{"compound": "V4NiGaC2", "space_group": "P-6m2", "method": "r2SCAN+rVV10", "ΔE_f [eV atom⁻¹]": -0.50}
{"compound": "TiBa3S4O", "space_group": "R3m, rhombohedral", "method": "DFT (PBEsol)", "electron effective mass m* [m_e]": 0.94}
{"compound": "Au2PtTi", "space_group": "P4/mmm, tetragonal", "method": "DFT (PBEsol)", "elastic modulus C13 [GPa]": 178.2, "elastic modulus C33 [GPa]": 223.4, "elastic modulus C44 [GPa]": 57.61, "free-carrier plasma energy averaged over all directions [eV]": 3.765, "Poisson's ratio (Voigt–Reuss–Hill average)": 0.402, "longitudinal acoustic velocity (polycrystalline average) [km/s]": 3.889}
{"compound": "Al3CoMn2", "space_group": "P4/mmm, tetragonal", "method": "DFT (r2SCAN)", "atomic volume [A^3/atom]": 12.7}
{"compound": "cubic perovskite FeSrO3", "space_group": "Pm-3m, cubic", "system": "uniaxially strained by +3% along [001]", "measured": "unstrained FeSrO3 (Pm-3m): saturation moment per atom 0.7 μB (in a saturating field, 4 K, pulsed-field magnetization along [111])", "method": "WC", "total magnetic moment per atom [μB/atom]": 0.69}
{"compound": "Ga2Zn2Pt2Mg", "space_group": "R-3m, rhombohedral", "method": "DFT-LDA", "remark": "doubtful: it includes the strain energy of another functional's geometry", "ΔE_f [eV atom⁻¹]": -0.53}
{"compound": "RuSr2", "space_group": "Fm-3m, cubic", "method": "DFT (r2SCAN)", "calculated energy band gap [eV]": 0.00}
{"compound": "Cu2BeGeTe3Se", "space_group": "P1, triclinic", "method": "DFT (PBEsol)", "isotropic shear modulus μ (Hill approximation) [GPa]": 30.02, "polycrystalline Young's modulus (Hill) [GPa]": 77.54, "maximum phonon frequency at Γ (simulation cell) [cm-1]": 467.2, "energy relative to the composition-weighted average of BeCu2GeTe4 and BeCu2GeSe4 in their I-4 forms [meV per atom]": 10.41, "Poisson's ratio (Voigt–Reuss–Hill average)": 0.292, "longitudinal acoustic velocity (polycrystalline average) [km/s]": 4.164}
{"compound": "ordered Cd0.4Zn0.6S0.8Se0.2", "space_group": "I-4m2, tetragonal", "method": "r2SCAN+D4", "static relative permittivity": 9.1}
{"compound": "La6As2PSb3", "space_group": "C2/m, monoclinic", "method": "DFT-LDA", "remark": "doubtful: it includes the strain energy of another functional's geometry", "energy relative to the composition-weighted average of La2AsSb and La2PSb in their R-3m forms [meV per atom]": 1.027}
{"compound": "Mn2RhIn", "space_group": "F-43m", "method": "DFT (r2SCAN)", "remark": "not the ground state", "lowest zone-center optical phonon frequency (negative if imaginary) [cm-1]": 141.5}
{"compound": "Sr2LaTaO6", "space_group": "R-3", "system": "on the lattice of Ba2LaTaO6", "method": "HSE06+BSE", "remark": "doubtful", "ground-state direct-exciton binding energy [eV]": 0.895, "lowest bright exciton energy [eV]": 4.789, "n at 589 nm including e–h interaction": 2.131}